DFT results

At the rVV10+SOC level, the (112̄0) facet of BaBePH (P3m1) (13.9 Å slab) shows a surface energy σ of 0.69 J/m2.

At the AM05 level, the (1 1 0) facet of RuCoGaGe (F4̄3m) (10.4 Å slab) shows a work function Φ of 4.58 eV.

At the r²SCAN+SOC level, Ba6RhPd2Au (R3) shows a N(E) within ~0.4 eV of E_F of 0.593 states/eV per atom.

According to HSE06 hybrid DFT, the (11-20) surface of LaYBiTe (R3m) (9.0 Å film) has a calculated energy gap of 0.00 eV.

At the DFT (PBEsol) level, a La-for-Y substitution in Y₃InO (P6₃/mmc) (8.33% La doping) shows a N(E) within ~0.4 eV of E_F of 0.820 states/eV per atom.

At the SCAN level, MgGa₂SnN₄ (Pmm2) shows a lowest photon energy hν with α ≥ 10 μm⁻¹ of 2.989 eV, an optical reflectivity at a wavelength of 589 nm of 19.35 %, a real refractive index (589 nm) of 2.540, an imaginary part of the refractive index at 589 nm of 0.257, a real refractive index (193 nm) of 2.512 and an imaginary part of the refractive index at 193 nm of 1.190.

At the DFT (PBEsol) level, a (010) film of In5Ge (about 8 Å thick, with Al for the outermost In) shows a work function Φ of 4.19 eV.

According to r²SCAN+rVV10, an Al-for-Zn substitution (next to 2 Ni and 7 Zn) in NiZn₆ (Cmcm) (on 1 of 24 sublattice sites) has a N(E) within ~0.4 eV of E_F of 0.246 states/eV per atom.

At the DFT-LDA level, a Bi-for-Te substitution in Cu₄TiTe₄ (I4̄2m) (on 1 of 16 sublattice sites) (remark: doubtful) shows a total magnetization of the cell of 0.116 μ_B and a highest spin magnetic moment among all atomic sites of 0.037 μ_B.

According to HSE06 hybrid DFT, ThNpO2Se2 (Imma) has a highest spin magnetic moment among all atomic sites of 3.075 μ_B.

According to r²SCAN+SOC, the (100) surface of WIr3 (Pmmn) (8.7 Å film) (remark: doubtful: it includes the strain energy of another functional's geometry) has a surface energy σ of 2.80 J/m2.

At the HSE06 hybrid DFT level, the (10-10) surface of ScV2B6 (P6/mmm) (18.1 Å film) shows a calculated energy gap of 0.00 eV.

At the DFT-LDA level, a freestanding sheet of cobalt diselenide (P3̄m1) (2L) shows a cleaving energy of 0.71 J/m2.

At the rev-vdW-DF2 level, the (1 1 0) facet of SrCaMgP₂ (Cmc2₁) (8.2 Å slab) (remark: doubtful: it includes the strain energy of another functional's geometry) shows a surface energy σ of 1.18 J/m2.

At the r²SCAN+SOC level, a neutral vacancy on the Cu sublattice in MgAuCu₂ (P4/mmm) (32-atom cell, μ_i = μ_i(pure element)) (remark: doubtful: it includes the strain energy of another functional's geometry) shows a formation energy of 0.49 eV.

At the HSE06 hybrid DFT level, Ba₄SbTe₂Br (I4/mmm) shows a unit-cell parameter a of 6.989 Å, a c-axis length of 14.13 Å, a density of 4.840 g cm⁻³, an average distance from each atom to its closest neighbor of 3.453 Å and a minimum nearest-neighbour distance of 3.382 Å.

At the HSE06+D3 level, a freestanding sheet of Sn₂Ge₂S₃Se₅ (Pm) (2L) shows a calculated lowest direct band-gap energy E_dir of 1.108 eV.

According to DFT-LDA, ZnGaAsS (R3m) has a calculated largest gap near E_F of 0.780 eV and a calculated occupied-unoccupied gap of 0.780 eV.

At the rVV10 level, a freestanding sheet of In₂SiS₃ (P1̄) (1 monolayer) shows a m_e* of 0.76 m_e.

According to HSE06 hybrid DFT, a (112̄0) thin film of potassium hexafluoroplatinate(V) (thickness ≈ 7 Å, N substituted for the outermost F) (remark: doubtful: this k-mesh is coarse for a metal) has a work function Φ of 7.11 eV.

According to BEEF-vdW, the (110) surface of Ti2Nb3N5 (I4/mmm) (6.5 Å film) has a N(E) within ~0.2 eV of E_F of 0.620 states/eV per atom.

At the r²SCAN+rVV10 level, the (100) surface of ScIrGa (Pnma) (12.6 Å film) (remark: doubtful: it includes the strain energy of another functional's geometry) shows a surface energy σ of 1.81 J/m2.

At the vdW-DF3-opt1 level, a neutral vacancy on the As sublattice (site 2 of 3) in AlB₃PAs₃ (Pm) (32-atom host supercell) shows a N(E) within ~0.4 eV of E_F of 0.120 states/eV per atom.

At the vdW-DF-C09 level, the (1 0 1) facet of Ca₄PtAu (P4/mmm) (4.0 Å slab) shows a work function Φ of 1.66 eV.

According to HISS+SOC, the (0 1 0) facet of TaNb₂Mo₃ (Cmmm) (6.9 Å slab) (remark: doubtful: it includes the strain energy of another functional's geometry) has a surface energy σ of 3.01 J/m2.

At the OFR2 level, Ba₂La₂CoTe₂O₁₂ (R3̄) shows a highest spin magnetic moment among all atomic sites of 2.605 μ_B. In the lab, it shows an ordered moment of 0.63 μB (for Co, 1.6 K, powder neutron diffraction).

At the r²SCAN+D3(BJ) level, a freestanding sheet of Ga₆Te₂Se₃S (Cm) (2L) shows a m_e* of 0.30 m_e.

At the r2SCAN meta-GGA level, Ta₄Nb₂C₅ (C2/m) shows an E_form of -0.76 eV per atom.

At the HSE06 hybrid DFT level, the (11-20) surface of NiCuF6 (R-3) (4.9 Å film) shows a calculated energy gap of 2.98 eV.

According to r2SCAN meta-GGA, a neutral vacancy on the Cu sublattice (site 3 of 3) in NiCu₃ (C2/m) (32-atom host supercell) has a N(E) within ~0.4 eV of E_F of 0.536 states/eV per atom.

According to SG4, a neutral Sn vacancy in SnGe5 (P-3m1) (36-atom cell) has a N(E) within ~0.4 eV of E_F of 0.191 states/eV per atom.

According to SCAN, Ga₆PAs₅ (Cm) (remark: doubtful: it includes the strain energy of another functional's geometry) has an E_form of -0.39 eV per atom.